With r²SCAN, we obtain for AlV2O4 (Fd-3m) (started as Fd-3m) a lattice parameter a of 8.292 Å, a crystal density of 4.494 g cm⁻³, a nearest-neighbor distance averaged over all atoms of 1.871 Å and a shortest distance between vanadium and a neighbouring atom of 2.077 Å. Measurements on it find a = 8.192 Å (diffraction). With GGA-PBE, we obtain for SiO2 (P6222) a lattice parameter a of 5.131 Å, a unit-cell parameter c of 5.613 Å, a crystal density of 2.339 g cm⁻³, a nearest-neighbor distance averaged over all atoms of 1.632 Å, a minimum distance from Si to its nearest neighbors of 1.632 Å and a largest Si–ligand distance in the first coordination shell of 1.632 Å. In experiments on SiO2 (P6222), a = 5.01, c = 5.47 Å (β-quartz, high-temperature phase) and the density is 2.533 g/cm³ (β-quartz). With r2SCAN+rVV10, we obtain for Mo3ReS8 (No. 25) a lattice parameter a of 3.166 Å, a b-axis length of 12.37 Å, a unit-cell parameter c of 5.508 Å, a crystal density of 5.621 g cm⁻³ and a nearest-neighbor distance averaged over all atoms of 2.394 Å. With GGA-PBE, we obtain for Sn6SiO8 (No. 186) (uniaxial strain ∥ [0001]: +0.5%) a lattice parameter a of 7.399 Å, a unit-cell parameter c of 12.12 Å, a crystal density of 5.019 g cm⁻³, a nearest-neighbor distance averaged over all atoms of 1.958 Å, a minimum distance from Sn to its nearest neighbors of 2.093 Å and a largest Sn–ligand distance in the first coordination shell of 2.114 Å. Experimentally, unstrained Sn6SiO8 (P63mc) has a = 7.374, c = 11.96 Å (diffraction). With GGA-PBE, we obtain for CrMoN2 (No. 164) (-1.5% equibiaxial strain in (11-20)) (remark: doubtful) a lattice parameter a of 2.771 Å, a unit-cell parameter c of 5.315 Å, a crystal density of 8.165 g cm⁻³, a nearest-neighbor distance averaged over all atoms of 2.052 Å, a minimum distance from Mo to its nearest neighbors of 2.146 Å and a largest Mo–ligand distance in the first coordination shell of 2.154 Å. With GGA-PBEsol, we obtain for Ga5P3As2 (R3m) a lattice parameter a of 3.907 Å, a unit-cell parameter c of 47.85 Å, a crystal density of 4.658 g cm⁻³, a nearest-neighbor distance averaged over all atoms of 2.376 Å, a minimum distance from P to its nearest neighbors of 2.353 Å and a largest P–ligand distance in the first coordination shell of 2.380 Å. With GGA-PBEsol, we obtain for AgCoAl (No. 107) (+4.5% equibiaxial strain in (001)) a lattice parameter a of 3.014 Å, a unit-cell parameter c of 9.118 Å, a crystal density of 7.771 g cm⁻³, a nearest-neighbor distance averaged over all atoms of 2.521 Å, a minimum distance from Co to its nearest neighbors of 2.418 Å and a largest Co–ligand distance in the first coordination shell of 2.418 Å. Calculations on TiTaNbN3 (Imm2) with r²SCAN yield a lattice parameter a of 3.059 Å, a b-axis length of 4.344 Å, a unit-cell parameter c of 9.343 Å, a crystal density of 9.730 g cm⁻³, a nearest-neighbor distance averaged over all atoms of 2.138 Å and a minimum distance from Ti to its nearest neighbors of 2.071 Å.